Simulation summary

* La₄Sb₂AsP in P2/m, #10: r2SCAN+rVV10 modulus of rigidity (G) 38.6 GPa, Young's modulus of elasticity 96.7 GPa, Poisson's ratio (μ) 0.25, crystallographic density D_x 5.96 g/cm^3, K 65.1 GPa, universal anisotropy index A^U 1.1
* ZrVP in Pnma, #62: DFT (r2SCAN) modulus of rigidity (G) 115 GPa, Young's modulus of elasticity 286 GPa, Poisson's ratio (μ) 0.24, crystallographic density D_x 6.27 g/cm^3, K 185 GPa, universal anisotropy index A^U 0.38
* In2Se3 in Cc: r2SCAN+rVV10 modulus of rigidity (G) 14.8 GPa, Young's modulus of elasticity 37.7 GPa, Poisson's ratio (μ) 0.28, crystallographic density D_x 5.33 g/cm^3, K 28.0 GPa, universal anisotropy index A^U 1.5 [experiment: In2Se3 (beta' (monoclinic, layered), C2/m): bulk modulus = 41.7 GPa (powder, synchrotron XRD in diamond anvil cell); In2Se3 (hexagonal): density = 5.8 g/cm³ (298 K)]
* Zr₃O in P6₃22, #182: DFT (r2SCAN) modulus of rigidity (G) 61.2 GPa, Young's modulus of elasticity 160 GPa, Poisson's ratio (μ) 0.31, crystallographic density D_x 6.70 g/cm^3, K 141 GPa, universal anisotropy index A^U 0.45
* ZrZnIn2 in P4/mmm: DFT (r2SCAN) modulus of rigidity (G) 57.3 GPa, Young's modulus of elasticity 143 GPa, Poisson's ratio (μ) 0.25, crystallographic density D_x 8.02 g/cm^3, K 94.1 GPa, universal anisotropy index A^U 0.00
* Fe₇Ge₃ in C2/m, #12: DFT (r2SCAN) modulus of rigidity (G) 53.2 GPa, Young's modulus of elasticity 142 GPa, Poisson's ratio (μ) 0.33, crystallographic density D_x 8.05 g/cm^3, K 142 GPa, universal anisotropy index A^U 2.9
* Cs₂NaGdP₂ in Ibam, #72: r2SCAN+rVV10 modulus of rigidity (G) 11.5 GPa, Young's modulus of elasticity 29.9 GPa, Poisson's ratio (μ) 0.30, crystallographic density D_x 4.21 g/cm^3, K 24.7 GPa, universal anisotropy index A^U 0.90
* Sc₁₀Si₃As₃ in P-62m, #189: DFT (r2SCAN) modulus of rigidity (G) 70.8 GPa, Young's modulus of elasticity 170 GPa, Poisson's ratio (μ) 0.20, crystallographic density D_x 4.04 g/cm^3, K 93.1 GPa, universal anisotropy index A^U 0.06
* AgPt₂Se₄ in Fd-3m, #227: DFT (r2SCAN) modulus of rigidity (G) 15.7 GPa, Young's modulus of elasticity 44.3 GPa, Poisson's ratio (μ) 0.41, crystallographic density D_x 8.65 g/cm^3, K 81.8 GPa, universal anisotropy index A^U 2.0
* MgMnSi2O6 in C2/c: r2SCAN+U modulus of rigidity (G) 52.3 GPa, Young's modulus of elasticity 135 GPa, Poisson's ratio (μ) 0.29, crystallographic density D_x 3.36 g/cm^3, K 102 GPa, universal anisotropy index A^U 0.48 [experiment: MgMnSi2O6 (kanoite, P21/c): density = 3.66 g/cm³]
* Y₅SnSe₄ in I4/m, #87: r2SCAN+rVV10 modulus of rigidity (G) 43.7 GPa, Young's modulus of elasticity 110 GPa, Poisson's ratio (μ) 0.26, crystallographic density D_x 5.85 g/cm^3, K 77.9 GPa, universal anisotropy index A^U 1.8
* Zr₃PdPt₂InAl₂ in Amm2, #38: DFT (r2SCAN) modulus of rigidity (G) 68.2 GPa, Young's modulus of elasticity 178 GPa, Poisson's ratio (μ) 0.31, crystallographic density D_x 9.46 g/cm^3, K 153 GPa, universal anisotropy index A^U 0.75
* BiSn₃Se₆ in P2₁/m, #11: r2SCAN+rVV10 modulus of rigidity (G) 14.4 GPa, Young's modulus of elasticity 37.5 GPa, Poisson's ratio (μ) 0.30, crystallographic density D_x 6.25 g/cm^3, K 29.3 GPa, universal anisotropy index A^U 2.8
* PtSbSe₄ in C2/m, #12: r2SCAN+rVV10 modulus of rigidity (G) 17.0 GPa, Young's modulus of elasticity 44.7 GPa, Poisson's ratio (μ) 0.31, crystallographic density D_x 7.30 g/cm^3, K 33.7 GPa, universal anisotropy index A^U 2.1
* WPt₃ in Pmmn, #59: DFT (r2SCAN) modulus of rigidity (G) 112 GPa, Young's modulus of elasticity 300 GPa, Poisson's ratio (μ) 0.34, crystallographic density D_x 21 g/cm^3, K 307 GPa, universal anisotropy index A^U 0.47
* SrSn4Te5 in Immm: r2SCAN+rVV10 modulus of rigidity (G) 24.0 GPa, Young's modulus of elasticity 60.9 GPa, Poisson's ratio (μ) 0.27, crystallographic density D_x 6.05 g/cm^3, K 44.1 GPa, universal anisotropy index A^U 4.4
* Pt₆GaSn in I-42m, #121: DFT (r2SCAN) modulus of rigidity (G) 71.6 GPa, Young's modulus of elasticity 194 GPa, Poisson's ratio (μ) 0.35, crystallographic density D_x 18 g/cm^3, K 220 GPa, universal anisotropy index A^U 0.13
* NbTe₂ (niobium ditelluride) in P6₃/mmc, #194: r2SCAN+rVV10 modulus of rigidity (G) 22.7 GPa, Young's modulus of elasticity 54.5 GPa, Poisson's ratio (μ) 0.20, crystallographic density D_x 7.07 g/cm^3, K 23.2 GPa, universal anisotropy index A^U 2.3 [experiment: NbTe2 (C2/m): density = 7.6 g/cm³]
* Ba₃Ga₂Al₂ in Immm, #71: DFT (r2SCAN) modulus of rigidity (G) 13.8 GPa, Young's modulus of elasticity 35.5 GPa, Poisson's ratio (μ) 0.29, crystallographic density D_x 4.25 g/cm^3, K 26.9 GPa, universal anisotropy index A^U 2.4
* YSc₄Ru₅ in P4/mmm, #123: DFT (r2SCAN) modulus of rigidity (G) 53.9 GPa, Young's modulus of elasticity 144 GPa, Poisson's ratio (μ) 0.33, crystallographic density D_x 7.60 g/cm^3, K 144 GPa, universal anisotropy index A^U 0.58
* VMnNi₂ in P4/mmm, #123: DFT (r2SCAN) modulus of rigidity (G) 102 GPa, Young's modulus of elasticity 254 GPa, Poisson's ratio (μ) 0.25, crystallographic density D_x 7.93 g/cm^3, K 168 GPa, universal anisotropy index A^U 1.4
* HfCuZn in P-6m2, #187: DFT (r2SCAN) modulus of rigidity (G) 50.0 GPa, Young's modulus of elasticity 133 GPa, Poisson's ratio (μ) 0.32, crystallographic density D_x 10.8 g/cm^3, K 120 GPa, universal anisotropy index A^U 1.1
* NiPdGaF6 in C2/c: r2SCAN+U modulus of rigidity (G) 17.1 GPa, Young's modulus of elasticity 46.5 GPa, Poisson's ratio (μ) 0.36, crystallographic density D_x 4.83 g/cm^3, K 48.3 GPa, universal anisotropy index A^U 1.4
* TaON (tantalum oxynitride) in C2/m, #12: DFT (r2SCAN) modulus of rigidity (G) 80.3 GPa, Young's modulus of elasticity 217 GPa, Poisson's ratio (μ) 0.35, crystallographic density D_x 8.68 g/cm^3, K 239 GPa, universal anisotropy index A^U 0.99